DFT results

crystal & space group & case & theory & volume [Å³/atom] & measured \\
\hline
In$_2$B$_2$P$_3$Sb & No. 160 & - & DFT-r2SCAN & 20.2 & - \\
Fe3Al & Fm-3m & - & AM05 & 11.4 & - \\
Pd$_2$InTi & No. 123 & - & DFT (LDA) & 15.9 & - \\
Ga$_3$Al$_2$N$_4$Sb & No. 160 & - & DFT-PBEsol & 13.8 & - \\
K2Pt3Se4 & Fmmm & - & DFT-PBEsol & 25.6 & - \\
TiNbCu$_2$Si$_4$ & No. 99 & - & PET-OMAD-S (machine-learned potential) & 13.6 & - \\
SrPbBrCl$_3$ & No. 25 & - & DFT-PBEsol & 28.8 & - \\
BaAgAuTe2 & Cmme & - & DFT-HSE06 & 30.6 & - \\
Zr$_3$O & No. 182 & - & r2SCAN+rVV10 & 17.8 & Zr3O (R-3c): volume = 17.83 Å³/atom (diffraction) \\
SrPd$_2$In & No. 194 & -0.5% uniaxial strain along [11-20] & HSEsol & 23.0 & - \\
Li$_2$RhGa & No. 216 & - & optB88-vdW & 13.5 & volume = 13.72 Å³/atom (diffraction) \\
SrAl2Y & Fm-3m & - & DFT-r2SCAN & 26.6 & - \\
AlIn$_3$P$_2$AsSb & No. 1 & +2% uniaxial strain along [010] & MACE-MPA-0+D3(BJ) (machine-learned potential) & 26.9 & - \\
Ti4O & Pm-3m & - & DFT-PBEsol & 13.9 & - \\
Ti$_3$Ru$_2$Ga & No. 123 & - & DFT-r2SCAN & 14.8 & - \\
Cu2Sc2STe3 & C2 & +1.5% biaxial strain in the (100) plane & DFT (LDA) & 22.0 & - \\
Ta$_2$CB & No. 187 & - & HSE03 & 13.6 & - \\
Sn2S3Te & P-3m1 & +0.5% biaxial strain in the (0001) plane & HSE06+D3(BJ) & 24.2 & - \\
Zn$_5$Se$_2$Te$_3$ & No. 160 & - & DFT-r2SCAN & 26.2 & - \\
GaAlN2 & P4/nmm & - & PBEsol+D3 & 8.9 & - \\
Ba$_2$CN$_2$Br$_2$ & No. 12 & - & DFT-PBEsol & 25.8 & - \\
Zr$_4$RuCu & No. 65 & -1% biaxial strain in the (100) plane & DFT-PBEsol & 18.4 & - \\
Ni$_2$Cu$_2$Al & No. 139 & +2% biaxial strain in the (001) plane & DFT-r2SCAN & 11.4 & - \\
HfZr2Pt3In3 & Amm2 & - & BEEF-vdW & 19.9 & - \\